crystal; symmetry; measured; method; remark; result
V2Ru3; I4/mmm, No. 139; -; r²SCAN; -; bulk modulus B0 260 GPa
BaIn; Cmcm, No. 63; -; r²SCAN; -; cell volume per atom 36.5 A^3/atom
C36H34CoN2O6; P-1, No. 2; -; r²SCAN+rVV10; -; ΔEf -0.18 eV/atom
BaVO3; Pm-3m, No. 221; -; r²SCAN+U; -; "intraband plasma frequency 3.11 eV; root-mean-square Fermi velocity 3.92 ×10⁵ m/s; product of electrical resistivity ρ and carrier mean free path λ 19.9 ×10⁻¹⁶ Ω m²; spin polarization of the current 100 %"
Ba4AgBi3O12; Im-3m, No. 229; -; r²SCAN; -; "electric field gradient (EFG) Vzz at silver nuclei 0.00 ×10²¹ V/m²; electric field gradient (EFG) Vzz at barium nuclei -1.76 ×10²¹ V/m²; quadrupole asymmetry parameter for barium 0.00; abs(CQ) for Ba 10.0 MHz; maximum barium nuclear quadrupole resonance (NQR) frequency 5.02 MHz; electric field gradient (EFG) Vzz at bismuth nuclei -35.5 ×10²¹ V/m²"
Lu2OsPd; P4/mmm, No. 123; -; r²SCAN; -; density of states at the Fermi level 0.26 per eV per atom
TaMoRhPt; Pmmm, No. 47; -; r²SCAN; -; "average Bader volume of Ta 12.8 Å³; average Bader volume of Mo 14.0 Å³; average Bader volume of Rh 15.9 Å³; average Bader volume of Pt 18.5 Å³"
TlCd2InCl6; C2/c, No. 15; -; r²SCAN+rVV10; -; computed bandgap energy 2.72 eV
Y3Zn2Al9; Immm, No. 71; -; r²SCAN; metallic, and in good metals electrons carry most of the heat; "ratio of bulk to shear moduli (K/G) 1.59; speed of sound (longitudinal) 6.13 km/s; transverse wave speed cT 3.58 km/s; average elastic wave velocity vm 3.97 km/s; TD 444 K; κph,min 1.0 W m-1 K-1"
PbUNbO6; P-31c, No. 163; -; r²SCAN+U; -; "me* (DOS) 9.2 m_0; effective density of states at the conduction band edge at 300 K 7e+20 per cm³; energy offset of the next same-spin conduction band 0.00 eV; energy separation to the opposite-spin conduction band minimum 0.22 eV; effective mass (holes) 11 m_0; density of states effective mass of holes 3.7 m_0"
AgSbF7; Pnma; -; HSE; -; "computed direct band gap 2.97 eV; computed band-gap energy (incl. SOC) 2.86 eV"
Sc2Ir3Al9; Cmcm, No. 63; -; r²SCAN; -; "Sc-3d N(EF) per eV per Sc atom 0.72; Ir-5d N(EF) per eV per Ir atom 0.27; Al-3p N(EF) per eV per Al atom 0.21"
V2Ni9Cu; P4/mmm, No. 123; -; r²SCAN; -; magnetic moment 0.04 Bohr magnetons per atom
Zr6IrIn; R-3, No. 148; -; r²SCAN; -; "R(450 nm) 52 %; R(550 nm) 59 %; R(633 nm) 61 %; R(650 nm) 61 %"
Al2O3; Cmc21; "Al2O3 (R-3c): band gap 9.0 eV; Al2O3 (α, R-3c): band gap 8.8 eV (direct)"; HSE; -; "computed direct band gap 6.06 eV; computed band-gap energy (incl. SOC) 6.05 eV"
LaIrSi2; R-3m, No. 166; -; r²SCAN; -; "real part of the dielectric function at 633 nm 1.6; imaginary permittivity ε″ at 633 nm 12"
DyAsTe; Pnma, No. 62; -; r²SCAN; 4f levels left out; "first-order pressure coefficient of the electronic gap 0.5 meV/GPa; computed change in band gap per unit volumetric strain -0.04 eV; computed aV (lowest direct gap) -0.54 eV; bulk modulus B 70.2 GPa"
LaMnN2; Pmmn; -; r²SCAN; -; "average Bader volume of La 18.4 Å³; average Bader volume of Mn 9.0 Å³; average Bader volume of N 13.1 Å³"
C8H10N16O5; C2/c, No. 15; -; r²SCAN+rVV10; -; "energy above the hull (EAH) 391 meV per atom; cohesive energy per atom 4.58 eV/atom; calculated density 1.93 g/cm3"
silver nitrate; Pbca, No. 61; -; r²SCAN; -; "m*h,∥c 2.1 m_0; hole effective mass along b 3.3 m_0; a-axis hole mass mh,a 3.7 m_0"
Y3Sc3CuTe2; P-62m, No. 189; -; r²SCAN; -; "per-atom electron population of the occupied Te(5s) states 1.6; tellurium 5s band centre (filled states only, Fermi level at zero) -12.69 eV; per-atom electron population of the occupied Te(5p) states 4.5; tellurium 5p band centre (filled states only, Fermi level at zero) -4.51 eV"
Cu2Ga2TeS3; C2, No. 5; -; r²SCAN shifted to the HSE06 gap; -; "589 nm refractive index for polarization 53° off the c-axis 3.07; refractive index n along [010] at λ = 589 nm 3.10; refractive index n at 27° from [100] (λ = 589 nm) 3.13"
Ag5VS4Cl2; Amm2, No. 38; -; r²SCAN; -; "first-order pressure coefficient of the electronic gap -13.5 meV/GPa; computed change in band gap per unit volumetric strain 0.70 eV; computed aV (lowest direct gap) 0.70 eV; bulk modulus B 51.9 GPa"
AcCuTh2N4; Cmcm, No. 63; -; r²SCAN; -; computed bandgap energy 1.21 eV